Calculated properties

According to PET-OMAD-S (machine-learned potential), ordered Si₀.₅Ge₀.₅ (P6₃/mmc) has a volume of 17.6 Å³ per atom. According to PBE, CdMg2O3 (P3m1) has a density of 4.220 g/cm³, a mean distance to the nearest neighbour of 2.019 Å, a lattice constant a of 3.357 Å, a lattice constant c of 8.429 Å and a mean distance from the Mg site to its 4 nearest neighbours of 2.020 Å. At the PBE level, a sheet of Hf₃S₄Se₂ (-0.5% uniaxial strain in its plane, at right angles to a shortest lattice vector) shows a hole mass (harmonic mean over directions) of 0.224 m_e, an energy relative to the unstrained cell of 0.264 meV/atom and a uniaxial stress, positive in tension of -0.371 N/m. According to LDA, Ti2N2O (Cmc21) has a formation energy of -2.12 eV per atom. According to PET-OMat-S (machine-learned potential), Ru₂CoNiSi₈ (Cm) has a shear modulus (Hill average) of 55.41 GPa, a Young's modulus (Hill average) of 149.1 GPa, a Poisson's ratio (Hill average) of 0.345, a longitudinal speed of sound in a polycrystal of 6.577 km/s, a transverse speed of sound in a polycrystal of 3.195 km/s and an elastic Debye temperature of 444.8 K. At the PBE+rVV10L level, LiV2O4 (P21/m) (-4.5% uniaxial strain along [001], other dimensions held) shows a magnetic moment of 0.43 μB per atom. At the PBE level, Ge2Sn (P3m1) shows a volume of 27.9 Å³ per atom. At the r2SCAN level, a sheet of germanium(II) selenide (-0.5% biaxial strain in its plane) (remark: doubtful) shows an electron affinity of 3.34 eV. At the PET-MAD-S 1.6+D3(BJ) (machine-learned potential) level, tantalum(III) nitride (I4₁md) shows a volume of 10.6 Å³ per atom. When TaN (P6/mmm) is measured, the volume is 11.31 Å³/atom (diffraction). According to LDA, L10-ordered MnGa (+0.5% biaxial strain in the (001) plane) has a density of states within about 0.2 eV of the Fermi level of 0.473 states/eV per atom, a mean Fermi velocity of 5.091 10⁵ m/s, a spin polarisation near the Fermi level of -29.63 % and a largest spin moment on one atom of 2.663 μB. At the HSE06@PBE level, Ge3Si3N8 (R3) (-2.4% biaxial strain in the (0001) plane) shows a calculated band gap of 4.68 eV. According to PBE, AlVSe₄ (I4̄) (remark: doubtful: the gap is so narrow that the bands may be inverted) has a hole mass (harmonic mean over directions) of 0.578 m_e. According to SevenNet-0 (machine-learned potential), ordered Ba₀.₅Sr₀.₅RuO₃ (Fm3̄m) (-1.5% biaxial strain in the (111) plane, other dimensions held) has an energy relative to the unstrained cell of 6.226 meV/atom and a mean in-plane stress, positive in tension of -5.292 GPa. At the RPBE level, ordered Sn₀.₂₅Si₀.₇₅O₂ (C2) (remark: doubtful: it includes the strain energy of another functional's geometry) shows a formation energy of -2.25 eV per atom. According to WC, rhombohedral YOF (R-3m) (started as R-3m) has a calculated smallest direct gap of 4.930 eV. Experimentally, YOF (R-3m) has a band gap of 7.2 eV (powder). At the r2SCAN+SOC level, a sheet of gallium monoselenide shows a hole mass (harmonic mean over directions) of 3.233 m_e. At the PBE level, ordered Cd₀.₅Zn₀.₅O (P3m1) shows a lattice constant a of 3.443 Å, a lattice constant c of 5.702 Å, a density of 5.951 g/cm³, a mean distance to the nearest neighbour of 2.050 Å, a shortest distance from O to its first shell of neighbours of 1.969 Å and a longest distance from O to its first shell of neighbours of 2.234 Å. According to MACE-MPA-0 (machine-learned potential), VNi₂AlO₆ (R3) has a shear modulus (Hill average) of 82.51 GPa, a Young's modulus (Hill average) of 216.7 GPa, an elastic constant C11 of 331.2 GPa, an elastic constant C12 of 154.8 GPa, an elastic constant C13 of 124.2 GPa and an elastic constant C33 of 283.2 GPa. At the GW (G₀W₀@PBE) level, rock-salt rubidium fluoride shows a calculated band gap of 8.81 eV. When RbF (Fm-3m) is measured, the band gap is 10.4 eV. At the PBEsol level, Si4C (Cm) (+1% biaxial strain in the (0001) plane) shows a volume of 15.9 Å³ per atom. According to LDA, Ag₃Sb (Pmm2) has a density of states within about 0.2 eV of the Fermi level of 0.288 states/eV per atom and a mean Fermi velocity of 9.474 10⁵ m/s. According to PBEsol, BaSr₂Nb₃O₉ (P4/mmm) has a formation energy of -2.99 eV per atom. According to PBEsol, ordered Mg₀.₆Zn₀.₄S (Immm) has a formation energy of -1.10 eV per atom. At the PBEsol level, ordered Ba₀.₅Sr₀.₅HfO₃ (P4/mmm) (-3% biaxial strain in the (110) plane) shows an electron effective mass of 0.43 electron masses. At the PBEsol level, a sheet of GeBrI (+1% biaxial strain in its plane) shows a calculated band gap of 2.17 eV. According to WC, MoVTe₄ (P6̄m2) (remark: doubtful: it includes the strain energy of another functional's geometry) has a formation energy of -0.25 eV per atom. According to PBEsol, diindium trioxide (R3̄c) (at 15 GPa) has a lattice constant a of 5.410 Å, a lattice constant c of 13.85 Å, a density of 7.878 g/cm³, a mean distance to the nearest neighbour of 2.071 Å and a mean distance from the In site to its 6 nearest neighbours of 2.139 Å. In experiments on In2O3 (R-3c) at ambient pressure, a = 5.483, c = 14.493 Å (powder XRD). In experiments on In2O3 (α, corundum, R-3c) at ambient pressure, the density is 7.3115 g/cm³. According to LDA, CuAlW₂O₈ (P2) (remark: doubtful) has a hole mass (harmonic mean over directions) of 1.681 m_e. According to PET-OMat-S (machine-learned potential), Nb₃MoO₆ (R3) has a lowest optical phonon at the zone centre (negative if imaginary) of 145.3 cm⁻¹. At the PBEsol level, Co₃Mn (Pm3̄m) shows a lowest optical phonon at the zone centre (negative if imaginary) of 231.4 cm⁻¹. According to PBE, HfWVC₃ (P3m1) has a formation energy of -0.43 eV per atom. At the GFN1-xTB (tight binding) level, 4H-Ge (P63/mmc) shows a lowest optical phonon at the zone centre (negative if imaginary) of 41.98 cm⁻¹.